[PET-OMat-S (machine-learned potential)] natrite (Na₂CO₃), [001] axis strained uniaxially by +2%: volume per atom = 12 Å³/atom [expt.: unstrained Na2CO3 (C2/m): volume 11.39 Å³/atom (110 K, diffraction)]